Calculated properties

Compound, Space group, Case, Theory, Remark, Result, measured
wurtzite GaN, P63mc, -, DFT-LDA, -, volume 11.2 Å^3/atom, volume 11.52 Å³/atom (diffraction)
IrSTe, Cm, -, DFT (PBEsol), -, heat of formation -0.30 eV per atom, -
orthorhombic ZnNaHCl2, Pmmm, at 20 GPa, DFT (PBEsol), -, hole effective mass mh* harmonically averaged over directions 0.874 m_e, -
NdNi6Cu3Zn2, P63/mmc, -, DFT (PBE), -, unit-cell parameter a 4.925 Å; unit cell dimension c 15.42 Å, -
Al4PAs3, Cm, on the lattice of Ga4PAs3, r2SCAN meta-GGA, -, min. optical phonon freq. at Γ (imag. as negative) 80.32 cm^-1, -
cubic Cr4Zn3CdO12, Im-3, -, PBE+U, -, unit-cell parameter a 7.421 Å, -
trigonal AgLi5Cl6, P-3m1, -3% uniaxial strain along [1-100], HSE06@PBE, -, calculated bandgap energy 4.97 eV, -
HfZr4CN4, R3m, -, rSCAN, -, electronic DOS in a window of about ±0.2 eV centered on the Fermi energy 0.305 states/eV per atom, -
monoclinic V3WO8, C2/m, -, HSE06 hybrid DFT, -, largest single-site spin moment (m_max) 1.783 Bohr magnetons, -
tetragonal Tl5Sb4Bi, I-4m2, -, PET-OMAD-S (machine-learned potential), -, heat of formation 0.18 eV per atom, -
Zr4S5Se3, -, "two-dimensional crystal, +1.6% biaxial strain in its plane", RPBE, -, electron affinity 5.10 eV, -
Cs-I, -, -, DFT (PBEsol), -, incompressibility 2 GPa, bulk modulus 2.03 GPa (bcc)
PdSe2, Pa-3, at 3 GPa, DFT (PBEsol), doubtful, mean nearest-neighbour distance 2.487 Å, -
monoclinic HfZrCN, Cm, "+3% biaxial strain in the (010) plane, other dimensions held", DFT (PBE), -, electronic DOS in a window of about ±0.2 eV centered on the Fermi energy 0.263 states/eV per atom; strain energy per atom 38.61 meV atom⁻¹; direction-averaged in-plane stress σip (positive for tension) 15.74 GPa, -
tetragonal Hg2Pt, P4/mmm, +1.5% uniaxial strain along [110], r2SCAN meta-GGA, without LO-TO splitting, highest optical phonon frequency at Γ 159 cm^-1, -
HfTiCu2Ge2, Cmmm, -, DFT (PBE), -, heat of formation -0.46 eV per atom, -
hexagonal Pd5La, P6/mmm, -, DFT-LDA, -, electronic DOS in a window of about ±0.2 eV centered on the Fermi energy 0.803 states/eV per atom, -
SrAl2HfO6, R32, -, AM05, doubtful: it includes the strain energy of another functional's geometry, heat of formation -3.04 eV per atom, -
WS2, -, two-dimensional crystal, SCAN, -, in-plane ⟨Y2D⟩ 152.4 N/m, -
cubic InK3Cl6, Fm-3m, -, LAK, -, electron band mass 0.48 m_e, -
orthorhombic ReMo3Te8, Pmm2, -, r²SCAN+rVV10, -, volume 25.6 Å^3/atom, -
orthorhombic Sn4SSe2Te, Pmm2, -, DFT-LDA, -, volume 26.8 Å^3/atom, -
Ag2CoSnO4, C2/m, spins alternating (001) planes, DFT (PBE), doubtful, electronic DOS in a window of about ±0.4 eV centered on the Fermi energy 0.246 states/eV per atom, -
InAuPdSn, P3m1, -, r2SCAN meta-GGA, -, electronic DOS in a window of about ±0.2 eV centered on the Fermi energy 0.479 states/eV per atom; average vF 8.268 10⁵ m/s, -